| crystal | symmetry | system | lab value | functional | remark | result |
|---|---|---|---|---|---|---|
| monoclinic WO3 | P21/c | - | a = 7.297, b = 7.528, c = 7.68 Å (monoclinic, powder, P21/n setting, XRD Rietveld refinement, on the paper's own axes), density 7.16 g/cm³ (crystalline, approximate) | PBE | - | unit cell dimension a 7.738 Å; cell length b 7.553 Å; c-axis lattice parameter 7.859 Å; calculated density 6.705 g cm⁻³; mean distance to the closest neighbouring atom 1.819 Å; conventional-cell β 90.01 degrees |
| TaNb2N3 | Pmn21 | -0.8% biaxial strain in the (001) plane | - | PBE | - | V/N 11 A^3/atom |
| GdYTe2 | P-6m2 | +2.4% biaxial strain in (11-20), no Poisson relaxation | - | SevenNet-l3i5 (machine-learned potential) | - | strain energy 15.18 meV/atom; mean in-plane stress σ_∥ (positive = tensile) 3.211 GPa |
| NaYAsBr | R3m | -1% isotropic strain within the (0001) plane | - | HSE06 | - | calculated band gap E_g 2.6 eV |
| Y2ScAsN4 | Pmm2 | - | - | PBE | doubtful: the gap is so narrow that the bands may be inverted | CBM effective mass 0.54 m₀ |
| CaRuO2S | P4/mmm | on the lattice of SrRuO2S | - | PBE | - | D(E) averaged from about 0.2 eV below to about 0.2 eV above E_F 0.663 states/eV per atom; degree of spin polarisation around E_F 19.05 % |
| Li2PNO2 | Cmc21 | - | - | revPBE+D3(BJ) | - | V/N 9 A^3/atom |
| Al4BiAs2Sb | R3m | - | - | HSE06+D3(BJ) | - | calculated lowest direct bandgap 0.361 eV |
| MoWS2Se2 | P-6m2 | +0.75% biaxial strain in the (0001) plane | MoWS2Se2 (alloy, P63/mmc): optical gap 1.74 eV (nanostructure, UV-Vis absorbance) | PBE+D3(BJ) | - | calculated lowest direct bandgap 1.079 eV |
| Cd3SeTe2 | P3m1 | -2.4% uniaxial strain along [0001] | - | LDA | - | mean transverse normal strain 0.759 % |
| B2 HfRu | - | -1% isotropic strain within the (110) plane | - | MACE-MPA-0 (machine-learned potential) | - | lowest Γ-point phonon frequency excluding acoustic modes (imaginary reported as negative) 144.8 cm^-1 |
| Ni2AuInSb | P3m1 | - | - | PBEsol | - | D(E) averaged from about 0.2 eV below to about 0.2 eV above E_F 0.400 states/eV per atom |
| Al2PAs | Cm | under 6 GPa | - | PBEsol | - | unit cell dimension a 12.79 Å; cell length b 3.863 Å; c-axis lattice parameter 6.681 Å; calculated density 3.267 g cm⁻³; mean distance to the closest neighbouring atom 2.343 Å; minimum first-shell distance around As 2.394 Å |
| PbTiO3 | Amm2 | -2% isotropic strain within the (001) plane | - | MACE-MPA-0 (machine-learned potential) | - | strain energy 9.956 meV/atom; mean in-plane stress σ_∥ (positive = tensile) -6.246 GPa |
| NaCsGeCl6 | F-43m | +1.6% biaxial strain in (110), no Poisson relaxation | - | HSE06@PBE | - | calculated lowest direct bandgap 2.797 eV |
| InAlO3 | P63/mmc | - | - | HSE06@PBE | - | calculated band gap E_g 3.7 eV |
| LiC | Immm | -2.4% isotropic strain within the (001) plane | - | PBEsol | - | lowest Γ-point phonon frequency excluding acoustic modes (imaginary reported as negative) 275.4 cm^-1; ⟨ε_∞⟩ 3.492; polarization-averaged long-wavelength refractive index 1.869 |
| Li4Cr3MnO8 | P-1 | - | - | PBE+U | - | enthalpy of formation -2.3 eV per atom |
| In2Ga2SeTe3 | Pmm2 | under 4.5 GPa | - | r2SCAN | - | unit cell dimension a 4.092 Å; cell length b 5.868 Å; c-axis lattice parameter 8.255 Å; calculated density 6.961 g cm⁻³; mean distance to the closest neighbouring atom 2.842 Å |
| KCoCrF6 | C2/c | - | - | r2SCAN | - | largest local spin magnetic moment μ_spin 2.870 μB |
| GaAl6P7 | R3m | - | - | PBEsol | - | enthalpy of formation -0.6 eV per atom |
| PbO | - | sheet | - | LDA | - | electron affinity χ 2.4 eV |
| YAl7N8 | P4/mmm | under 3 GPa | - | vdW-DF-cx | - | calculated lowest direct bandgap 0.334 eV |
| MgZnSi2O6 | R3 | -1.2% uniaxial strain along [11-20] | - | PET-OMAD-S (machine-learned potential) | - | strain energy 1.408 meV/atom; uniaxial stress (+ tensile, − compressive) -4.206 GPa |
| Ta3NbO10 | Pm | +1% uniaxial strain parallel to [010] | - | PBE | - | maximum first-shell bond length around niobium 2.252 Å; mean transverse normal strain -0.085 % |
| Pt2GeSi | Pmn21 | -1.5% isotropic strain within the (001) plane | - | PBE | - | unit cell dimension a 3.600 Å; cell length b 5.716 Å; c-axis lattice parameter 6.173 Å; calculated density 12.83 g cm⁻³; mean distance to the closest neighbouring atom 2.472 Å; minimum first-shell distance around Si 2.433 Å |
| AgAuO | Cmme | +2.4% uniaxial strain along [100] | - | PBEsol | - | maximum first-shell bond length around gold 1.997 Å; mean transverse normal strain -1.023 % |
| NaFeTiO4 | Pnma | - | - | PBE+U | - | largest local spin magnetic moment μ_spin 4.280 μB |
| NaCl-type NaH | - | - | highest zone-centre phonon 500.3 cm⁻¹ (powder, zone-centre TO phonon) | r²SCAN+D3(BJ)-ATM | without LO-TO splitting | highest phonon wavenumber at q = 0 (without LO–TO splitting) 567 cm^-1 |
| Mo2Co | Fm-3m | under 1.5 GPa | - | EAM (force field) | - | V/N 17 A^3/atom |
| ZnCdW2O8 | P2 | +1.6% uniaxial strain parallel to [100] | - | r2SCAN | - | strain energy 1.254 meV/atom; uniaxial stress (+ tensile, − compressive) 2.188 GPa |
| Li3AsO4 | I4/mmm | constrained to the Li3TaO4 lattice | - | SevenNet-0 (machine-learned potential) | - | lowest Γ-point phonon frequency excluding acoustic modes (imaginary reported as negative) -346.9 cm^-1 |